Calculated properties

MgHfIrGa in F-43m, no. 216 / SevenNet-l3i5 (machine-learned potential) (remark: without LO-TO splitting) / top optical phonon: 252 cm-1
MgSnZn2O4 in Pmm2, no. 25 / PBEsol (remark: without LO-TO splitting) / top optical phonon: 524 cm-1
NiGe in P63/mmc, on the lattice of NiSn / PBEsol (remark: without LO-TO splitting) / top optical phonon: 232 cm-1
Be2Si2PSb3 in C2 / PET-OMat-S (machine-learned potential) (remark: without LO-TO splitting) / top optical phonon: 551 cm-1
ordered InSe0.75S0.25 in R3m, no. 160, -1% biaxial strain parallel to (0001) / HSE06+D3(BJ) (remark: without LO-TO splitting) / top optical phonon: 284 cm-1
AuAlSe2 in P-4m2 / rev-vdW-DF2 (remark: without LO-TO splitting) / top optical phonon: 282 cm-1
chalcopyrite CuGaS2 in I-42d, -3% uniaxial strain along [110], other dimensions held / HSE06 (remark: without LO-TO splitting) / top optical phonon: 380 cm-1; vs lab value: unstrained CuGaS2 (chalcopyrite, I-42d): highest zone-centre phonon 372 cm⁻¹ (Raman spectroscopy)
CsNa2Sb in R3m, no. 160 / MACE-MPA-0 (machine-learned potential) (remark: without LO-TO splitting) / top optical phonon: 176 cm-1
TaV2C2 in Immm, no. 71 / SevenNet-l3i5 (machine-learned potential) (remark: without LO-TO splitting) / top optical phonon: 713 cm-1
CuCdAlS3 in Cm / r²SCAN (remark: without LO-TO splitting) / top optical phonon: 471 cm-1
CaCuO2 in P4/mmm, no. 123, uniaxially strained by +1% along [100] / PBEsol (remark: without LO-TO splitting) / top optical phonon: 614 cm-1; vs lab value: CaCuO2 (infinite-layer, P4/mmm): highest zone-centre phonon 573 cm⁻¹ (film, 300 K, infrared reflectivity)
InP in P-6m2, no. 187 / PBEsol (remark: without LO-TO splitting) / top optical phonon: 196 cm-1; vs lab value: InP (zinc blende, F-43m): highest zone-centre phonon 302 cm⁻¹ (confocal micro-Raman)